Computed values

Mo2W2S7Se (Cm) by PBE+D3(BJ) → mean atomic volume 17.7 Å3/atom
In5GaAs6 (Cm) by DFT-PBEsol → mean atomic volume 27.8 Å3/atom
As3Se2S (P-3m1) by PBE+D3(BJ) → mean atomic volume 20.1 Å3/atom
barium strontium zirconium oxide BaSrZr2O6 (Amm2), +2% biaxial strain in the (001) plane by DFT-PBEsol → mean atomic volume 14.8 Å3/atom
TiSiO4 (P6_3mc) by DFT-PBEsol → mean atomic volume 20.8 Å3/atom
barium copper ruthenium arsenide BaCuRuAs2 (I-4m2), +2% uniaxial strain along [001] by DFT-PBE → mean atomic volume 21.7 Å3/atom
ScInCS (P3m1) by vdW-DF-cx → mean atomic volume 20.8 Å3/atom
Ga6In2TeSe7 (P3m1) by PET-OMAD-S+D3(BJ) (machine-learned potential) → mean atomic volume 24.6 Å3/atom
FePt6C3 (Cm) by DFT-PBE → mean atomic volume 13.3 Å3/atom
CuSnO2 (P4mm) by rVV10 → mean atomic volume 16.2 Å3/atom
tungsten rhenium selenide W3ReSe8 (P-6m2), at 3 GPa by PBE+D3(BJ) → mean atomic volume 18.7 Å3/atom
L12 Ir3Sc (Pm-3m) by revPBE → mean atomic volume 15.5 Å3/atom
simple cubic Si by DFT-r2SCAN → mean atomic volume 16.0 Å3/atom; vs expt.: Si (Fd-3m): volume 20.02 Å³/atom (298 K, diffraction)
Nb2Ti4CN5 (P-3m1) by DFT-PBEsol → mean atomic volume 9.8 Å3/atom
cadmium sulfide CdS (P3m1), +1.5% biaxial strain in the (0001) plane by Stillinger-Weber (force field) → mean atomic volume 25.4 Å3/atom; vs expt.: unstrained CdS (F-43m): volume 24.81 Å³/atom (diffraction)
rosiaite-type SrSb2O6, +1.5% biaxial strain in the (0001) plane by DFT-PBE → mean atomic volume 15.3 Å3/atom; vs expt.: unstrained SrSb2O6 (P-31m): volume 14.35 Å³/atom (294 K, diffraction)